Simulation summary

* Fr3Ag3As2 in R-3m: r2SCAN r2SCAN band gap before spin-orbit correction 1.68 eV
* BaC$_2$O$_4$·2H$_2$O in P2$_1$/c, no. 14: r2SCAN r2SCAN band gap before spin-orbit correction 3.78 eV
* NaC$_3$H$_2$O$_3$N$_3$·H$_2$O in P$\bar{1}$, no. 2: r2SCAN r2SCAN band gap before spin-orbit correction 5.17 eV; vs experiment: optical gap 5.06 eV (powder, UV/Vis absorption edge)
* lithium hexafluorostannate (Li$_2$SnF$_6$) in P$\bar{3}$1m, no. 162: r2SCAN r2SCAN band gap before spin-orbit correction 6.32 eV
* In$_2$GaAlS$_4$ in I$\bar{4}$, no. 82: r2SCAN r2SCAN band gap before spin-orbit correction 1.68 eV
* K$_2$MgSiSe$_4$ in I$\bar{4}$2m, no. 121: r2SCAN r2SCAN band gap before spin-orbit correction 3.20 eV
* BaBeTiO$_4$ in Cm, no. 8: r2SCAN r2SCAN band gap before spin-orbit correction 4.84 eV
* KNa$_4$CuO$_2$Se in P4/mmm, no. 123: r2SCAN r2SCAN band gap before spin-orbit correction 1.90 eV
* RaSi$_4$O$_9$ in P$\bar{6}$c2, no. 188: r2SCAN r2SCAN band gap before spin-orbit correction 4.95 eV
* NaLiCdTe$_2$ in P3m1, no. 156: r2SCAN r2SCAN band gap before spin-orbit correction 1.55 eV
* K$_2$SrCd$_2$Se$_4$ in C2/m, no. 12: r2SCAN r2SCAN band gap before spin-orbit correction 1.68 eV
* TlAgICl in P3m1, no. 156: r2SCAN r2SCAN band gap before spin-orbit correction 2.56 eV
* yttrium orthovanadate (YVO$_4$) in P4/nbm, no. 125: r2SCAN r2SCAN band gap before spin-orbit correction 2.63 eV; vs experiment: YVO4 (zircon, I41/amd): band gap 3.8 eV (single crystal, optical absorption and reflectance)
* RbAc$_2$NpO$_6$(O$_2$) in P2/m, no. 10: r2SCAN r2SCAN band gap before spin-orbit correction 0.68 eV
* zirconium tetrachloride (ZrCl$_4$) in Pca2$_1$, no. 29: r2SCAN r2SCAN band gap before spin-orbit correction 3.99 eV
* BiZnO$_3$ in P$\bar{1}$, no. 2: r2SCAN r2SCAN band gap before spin-orbit correction 1.27 eV
* lead hexathiohypodiphosphate (Pb$_2$P$_2$S$_6$) in P2$_1$/c, no. 14: r2SCAN r2SCAN band gap before spin-orbit correction 2.57 eV; vs experiment: band gap 2.57 eV
* C$_{12}$H$_{17}$NO$_4$ in C2/c, no. 15: r2SCAN r2SCAN band gap before spin-orbit correction 3.63 eV
* C7H7MgNO6 in C2/c: r2SCAN r2SCAN band gap before spin-orbit correction 3.80 eV
* Cs$_2$C$_3$HO$_3$N$_3$·2H$_2$O in Imm2, no. 44: r2SCAN r2SCAN band gap before spin-orbit correction 5.05 eV
* Li2Ti2Pt2GaAl in P-4m2: r2SCAN r2SCAN band gap before spin-orbit correction 1.16 eV
* Rb$_2$AgLuCl$_6$ in Fm$\bar{3}$m, no. 225: r2SCAN r2SCAN band gap before spin-orbit correction 4.22 eV
* K$_2$GeI$_2$Cl$_2$ in I4/mmm, no. 139: r2SCAN r2SCAN band gap before spin-orbit correction 1.57 eV
* FrPbAs in R3m, no. 160: r2SCAN r2SCAN band gap before spin-orbit correction 0.68 eV